Simulation summary

formula & symmetry & case & theory & calculated band gap [eV] & experiment \\
\hline
orthorhombic PbZn$_4$Se$_5$ (lead zinc selenide) & Imm2 & - & HSE06@PBE & 1.60 & - \\
monoclinic CN$_2$NbTa$_2$ & Cm & - & LDA & 0.00 & - \\
Cr2PAs & Pmn21 & +3% uniaxial strain along [010] & TPSS & 0.00 & - \\
hexagonal cadmium(II) sulfide & P6$_3$mc & +1% (10$\bar{1}$0) biaxial strain & PBE & 1.00 & unstrained CdS (cubic, F-43m): band gap = 2.5 eV (direct) \\
trigonal Pb$_2$ZnSe$_3$ (lead zinc selenide) & P3m1 & - & rev-vdW-DF2 & 0.52 & - \\
BN & Fm-3m & - & HSE06@PBE & 2.23 & BN (hexagonal, P63/mmc): band gap = 6.0 eV (direct) \\
monoclinic GeN$_4$Si$_2$ & P2$_1$/m & +1% (001) biaxial strain & vdW-DF & 3.88 & - \\
rhombohedral ordered Mg$_{0.5}$Zn$_{0.5}$Te & R3m & -1% axial strain in the [11$\bar{2}$0] direction & PBEsol & 1.27 & - \\
rock-salt BaSe & Fm-3m & +0.8% biaxial strain in the (001) plane & HSE06 & 2.93 & unstrained BaSe (Fm-3m): band gap = 3.6 eV \\
rhombohedral InNi$_2$O$_6$Sb & R3 & +1% (0001) biaxial strain & HSE03 & 2.29 & - \\
hexagonal BSiSnZr$_6$ & P$\bar{6}$ & - & PBEsol & 0.00 & - \\
anticotunnite disodium sulfide & - & - & HSE03 & 3.04 & - \\
heazlewoodite (nickel subsulphide) & - & +3% (0001) biaxial strain & PBE & 0.00 & unstrained Ni3S2 (R32): band gap = 0 eV (a metal, no gap) \\
WMoTe4 & P-6m2 & - & HSE06@PBE & 1.12 & - \\
rhombohedral ScZnAlO$_4$ (scandium zinc aluminum oxide) & R3m & -3% (0001) biaxial strain & PW91 & 3.30 & - \\
orthorhombic HgIn$_2$Te$_4$ (mercury indium telluride) & Aem2 & - & revTPSS & 0.54 & HgIn2Te4 (phase not stated): band gap = 0.9 eV (indirect) \\